Within PET-OMAD-S+D3(BJ) (machine-learned potential), wurtzite GaSb in P63mc is found to have a volume of 27.5 Å³ per atom.

Within vdW-DF-cx, D022 Al3Hf in I4/mmm is found to have a volume of 17.2 Å³ per atom.

Within DFT-PBEsol, body-centered cubic Ta is found to have a volume of 17.7 Å³ per atom. Experimentally, Ta (Im-3m) has a volume of 18.06 Å³/atom (diffraction).

BiInO2Te in I4mm was studied in DFT (LDA), where its volume equals 18.3 Å³ per atom.

Within rigid-ion Morse (force field), TiGeO4 in Pnc2 is found to have a volume of 9.9 Å³ per atom.

Within DFT-PBE, YFe10Ge2 in Immm is found to have a volume of 13.1 Å³ per atom.

rock-salt LiCl was studied in rSCAN, where its volume equals 16.7 Å³ per atom. Experimentally, it has a volume of 17.00 Å³/atom (diffraction).

Within DFT-PBE, DyLaCr10 in Immm is found to have a volume of 16.3 Å³ per atom.

Within PET-OMat-S (machine-learned potential), diamond (C) (under biaxial strain of -1% in the (001) plane) is found to have a volume of 5.6 Å³ per atom. Measurements on unstrained C (Fd-3m) find a volume of 5.67 Å³/atom (283 K, diffraction).

Within rigid-ion Morse (force field), ordered Mg0.5Zn0.5O in C2/m (under biaxial strain of -1.5% in the (001) plane) is found to have a volume of 9.1 Å³ per atom.

SnTiS3Se in P3m1 (under biaxial strain of -4.5% in the (0001) plane) was studied in PET-OMat-S+D3(BJ) (machine-learned potential), where its volume equals 20.1 Å³ per atom.

Within MEAM (force field), fcc Pt (under biaxial strain of +0.8% in the (001) plane) is found to have a volume of 15.1 Å³ per atom. In experiments on unstrained Pt (Fm-3m), the volume is 15.09 Å³/atom (diffraction).

Within PET-MAD-S 1.6+D3(BJ) (machine-learned potential), Al2In4N4AsP in Cm is found to have a volume of 17.0 Å³ per atom.

Within GFN1-xTB (tight binding), Al2GaAs3 in Imm2 is found to have a volume of 22.4 Å³ per atom.

Within LAK, hexagonal CdSe is found to have a volume of 30.5 Å³ per atom. Experimentally, it has a volume of 28.05 Å³/atom (diffraction).

NbScCS in R3m (-1.6% [0001] uniaxial strain) was studied in PET-OMAD-S (machine-learned potential), where its volume equals 13.8 Å³ per atom.

ReTi2WS8 in Pmm2 was studied in r2SCAN+D3(BJ), where its volume equals 18.3 Å³ per atom.

Al9CuAgIr in P4mm was studied in MACE-MPA-0 (machine-learned potential), where its volume equals 15.2 Å³ per atom.

Within PET-MAD-S 1.6+D3(BJ) (machine-learned potential), demicheleite-(Cl) (BiSCl) is found to have a volume of 25.8 Å³ per atom. In experiments on it, the volume is 25.33 Å³/atom (diffraction).

TaNbO5 in Pmm2 (+1% uniaxial strain along [001]) was studied in SevenNet-0+D3(BJ) (machine-learned potential) (remark: doubtful), where its volume equals 12.8 Å³ per atom.

Ni3CoSi8 in Cmmm was studied in DFT-PBE, where its volume equals 13.2 Å³ per atom.

Within PET-OMAD-S (machine-learned potential), ScAsGa4Al2N8 in I-4m2 is found to have a volume of 11.9 Å³ per atom.

Nb3AsP2 in Imm2 (-2% uniaxial strain along [100]) was studied in PET-OMat-S (machine-learned potential), where its volume equals 16.6 Å³ per atom.

Mg2MnVO6 in P4/mmm was studied in PET-OMat-S (machine-learned potential), where its volume equals 10.8 Å³ per atom.

RuBiO3 in R3c (under biaxial strain of -1.5% in the (0001) plane) was studied in DFT-r2SCAN, where its volume equals 12.2 Å³ per atom.

PbRbI3 in Pm-3m (pressure: 2 GPa) was studied in DFT-PBE, where its volume equals 47.1 Å³ per atom.

TaScSn2O6 in P4/mmm was studied in SevenNet-0 (machine-learned potential), where its volume equals 13.6 Å³ per atom.

Within r2SCAN+rVV10, ordered SnS0.25Se0.75 in Cm (remark: doubtful: the k-mesh, or the interpolation on it, may be too coarse) is found to have a volume of 26.4 Å³ per atom.

ordered Cd0.75Hg0.25Te in Cm (under biaxial strain of +2% in the (100) plane) was studied in DFT-PBEsol, where its volume equals 35.1 Å³ per atom.

Within PBE+U, PbCo6Eu12 in Im-3 is found to have a volume of 30.6 Å³ per atom.

Within PET-MAD-S 1.6 (machine-learned potential), delta-TiN (under biaxial strain of -1% in the (001) plane) is found to have a volume of 9.4 Å³ per atom. Experimentally, unstrained TiN (Fm-3m) has a volume of 9.49 Å³/atom (diffraction).

WVC2 in P3m1 was studied in DFT-PBE, where its volume equals 12.2 Å³ per atom.